Simulation summary

1. CoPt, (11-20)-oriented slab, t_film ≈ 8 Å, surface ∥ parent {110}_cubic: DFT (LDA) unit cell dimension a 4.467 Å, length of lattice vector b 4.588 Å, average nearest-neighbor distance ⟨dNN⟩ 2.479 Å, thickness between the outermost atoms 6.578 Å
2. tin(IV) oxide (SnO2), (001)-oriented slab, roughly 8 angstroms thick: DFT-PBE unit cell dimension a 6.833 Å, length of lattice vector b 6.833 Å, average nearest-neighbor distance ⟨dNN⟩ 2.025 Å, thickness between the outermost atoms 6.683 Å
3. NbWS2Se2 (P-6m2), I-on-S substitution, 1 of 8 replaced: PBE+D3(BJ) unit cell dimension a 3.297 Å, unit cell dimension c 12.47 Å, average distance from the impurity site to the 3 nearest atoms 2.765 Å, change in average atomic volume 1.779 %
4. C54 titanium digermanide: DFT-r2SCAN unit cell dimension a 5.030 Å, length of lattice vector b 8.616 Å, unit cell dimension c 8.758 Å; vs observed: a = 8.618, b = 5.037, c = 8.796 Å (powder XRD, on the paper's own axes)
5. In4PAs3 (Cm), Si substituting for As (site 4 of 4), 8.33% Si: DFT-r2SCAN unit cell dimension a 14.87 Å, length of lattice vector b 8.507 Å, unit cell dimension c 7.444 Å, average distance from the impurity site to the 4 nearest atoms 2.578 Å, change in average atomic volume -0.144 %
6. 4H-zinc monosulfide, In-on-Zn substitution (site 1 of 2), 1 of 16 replaced: DFT-PBEsol unit cell dimension a 3.816 Å, unit cell dimension c 12.56 Å, average distance from the impurity site to the 4 nearest atoms 2.566 Å, change in average atomic volume 2.900 %
7. ordered Si0.5Ge0.25Sn0.25 (Pmma), As-on-Sn substitution, 25% As substitution: DFT (LDA) unit cell dimension a 3.977 Å, length of lattice vector b 4.031 Å, unit cell dimension c 11.38 Å, average distance from the impurity site to the 4 nearest atoms 2.560 Å, change in average atomic volume -2.051 %
8. Co3Pt5GeSi7 (Pm), Al-on-Si substitution (site 5 of 7), 14.3% Al substitution: DFT-r2SCAN unit cell dimension a 8.034 Å, length of lattice vector b 3.496 Å, unit cell dimension c 8.045 Å, average distance from the impurity site to the 8 nearest atoms 2.558 Å, change in average atomic volume 1.017 %
9. ordered W0.5Mo0.5Se2 (Pmmn): r²SCAN+D3(BJ) unit cell dimension a 3.301 Å, length of lattice vector b 13.04 Å, unit cell dimension c 5.719 Å, mass density 8.037 g/cm3, average nearest-neighbor distance ⟨dNN⟩ 2.526 Å, mean layer spacing 6.518 Å
10. zinc chromite (ZnCr2O4) (I4_1/amd): DFT-PBE unit cell dimension a 5.967 Å, unit cell dimension c 8.303 Å; vs observed: a = 5.888, c = 8.309 Å (5.4 K, synchrotron X-ray powder diffraction)
11. WMo3S6Se2 (Pm): PBE+D3(BJ) unit cell dimension a 5.504 Å, length of lattice vector b 3.182 Å, unit cell dimension c 12.27 Å, conventional unit cell angle β 90.03 degrees
12. GaAl5P3As3 (P3m1), O-on-P substitution (site 1 of 3), 1 of 9 replaced: DFT-r2SCAN unit cell dimension a 3.914 Å, unit cell dimension c 19.06 Å, average distance from the impurity site to the 4 nearest atoms 2.244 Å, change in average atomic volume -2.040 %
13. Cd2YBiO4Br2 (Pm), S-on-Br substitution (2-fold site), 25% S substitution: DFT-PBEsol unit cell dimension a 6.426 Å, length of lattice vector b 4.156 Å, unit cell dimension c 7.662 Å, ⟨dNN⟩ at the dopant site 2.504 Å, change in average atomic volume -2.726 %
14. RuNi (R-3m): DFT-r2SCAN unit cell dimension a 2.601 Å, unit cell dimension c 12.50 Å
15. B2 CoFe, Sn-on-Fe substitution, 1 of 16 replaced: DFT-PBEsol unit cell dimension a 2.818 Å, average distance from the impurity site to the 8 nearest atoms 2.528 Å, change in average atomic volume 2.103 %
16. body-centered cubic wolfram: DFT-PBE unit cell dimension a 3.183 Å, mass density 18.93 g/cm3, average nearest-neighbor distance ⟨dNN⟩ 2.757 Å, mean nearest-neighbour (NN) distance of tungsten for a coordination number of 8 2.757 Å; vs observed: a = 3.16 Å (bcc, 298 K), density = 19.35 g/cm³ (bcc, 298 K, uncertain)
17. HfZr3TiN5 (R3m), Pb-on-Hf substitution, 1 of 4 replaced: DFT-r2SCAN unit cell dimension a 3.229 Å, unit cell dimension c 39.10 Å, average distance from the impurity site to the 6 nearest atoms 2.448 Å, change in average atomic volume 2.532 %
18. CdHgTe2 (P3m1), Zn substituting for Hg, 1 in 9: DFT-r2SCAN unit cell dimension a 4.619 Å, unit cell dimension c 7.582 Å, average distance from the impurity site to the 4 nearest atoms 2.680 Å, change in average atomic volume -1.229 %
19. LaRhSi3 (I4mm), Ga-on-Si substitution (5-fold site), 1 of 15 replaced: DFT-PBEsol unit cell dimension a 4.242 Å, unit cell dimension c 9.846 Å, average distance from the impurity site to the 5 nearest atoms 2.625 Å, change in average atomic volume 0.684 %
20. TlGaPAs (R3m): DFT-PBEsol unit cell dimension a 4.127 Å, unit cell dimension c 20.21 Å
21. TiCo2Be (Fm-3m), W-on-Ti substitution, 25% W substitution: DFT-PBE unit cell dimension a 5.605 Å, average distance from the impurity site to the 8 nearest atoms 2.429 Å, change in average atomic volume 1.235 %
22. Sn2SiGe3 (P3m1), Ga substituting for Sn (next to 3 Ge and 1 Si), 1 in 8: DFT-r2SCAN unit cell dimension a 4.160 Å, unit cell dimension c 10.27 Å, average distance from the impurity site to the 4 nearest atoms 2.441 Å, change in average atomic volume -2.183 %
23. TiMoSe4 (P-6m2), In-on-Mo substitution, 1 of 4 replaced: PBE+D3(BJ) unit cell dimension a 3.438 Å, unit cell dimension c 12.34 Å, average distance from the impurity site to the 6 nearest atoms 2.710 Å, change in average atomic volume 3.751 %
24. Ga2AlNP2 (P3m1): DFT-PBEsol unit cell dimension a 3.640 Å, unit cell dimension c 9.003 Å, mass density 3.897 g/cm3, average nearest-neighbor distance ⟨dNN⟩ 2.157 Å, shortest interatomic distance 1.951 Å
25. IrPtGeSi (P2_1/m): DFT-PBEsol unit cell dimension a 5.449 Å, length of lattice vector b 3.607 Å, unit cell dimension c 6.159 Å, mass density 13.39 g/cm3, average nearest-neighbor distance ⟨dNN⟩ 2.422 Å, conventional unit cell angle β 90.59 degrees
26. Sr2CN2Cl2 (C2/m): DFT-PBEsol unit cell dimension a 9.606 Å, length of lattice vector b 4.231 Å, unit cell dimension c 7.190 Å, mass density 3.286 g/cm3, average nearest-neighbor distance ⟨dNN⟩ 2.122 Å, conventional unit cell angle β 98.22 degrees; vs observed: a = 9.623, b = 4.251, c = 7.25 Å (single crystal, single-crystal structure determination, on the paper's own axes)
27. SnGe2N4 (Pm): DFT-PBE unit cell dimension a 8.270 Å, length of lattice vector b 3.225 Å, unit cell dimension c 8.328 Å
28. NbWSSe3 (Pm), Cl substituting for Se (site 1 of 6), 8.33% Cl: PBE+D3(BJ) unit cell dimension a 5.740 Å, length of lattice vector b 3.304 Å, unit cell dimension c 12.46 Å, average distance from the impurity site to the 3 nearest atoms 2.501 Å, change in average atomic volume -0.668 %
29. NbSiC2 (R3m), B-on-Si substitution, 1 of 7 replaced: DFT-PBEsol unit cell dimension a 3.160 Å, unit cell dimension c 16.43 Å, average distance from the impurity site to the 4 nearest atoms 1.756 Å, change in average atomic volume -2.430 %
30. Ba3Al2Si2, (010)-oriented slab, roughly 10 angstroms thick: DFT-PBE unit cell dimension a 4.306 Å, length of lattice vector b 20.05 Å, average nearest-neighbor distance ⟨dNN⟩ 2.882 Å, thickness between the outermost atoms 8.371 Å
31. HZn2AsO5 (P-1): DFT-PBEsol unit cell dimension a 5.580 Å, length of lattice vector b 5.798 Å, unit cell dimension c 6.782 Å; vs observed: a = 5.638, b = 5.827, c = 6.692 Å (structure refinement, on the paper's own axes)
32. InAlAsSb (P3m1): DFT-PBEsol unit cell dimension a 4.323 Å, unit cell dimension c 7.090 Å, mass density 4.897 g/cm3, average nearest-neighbor distance ⟨dNN⟩ 2.561 Å, shortest interatomic distance 2.469 Å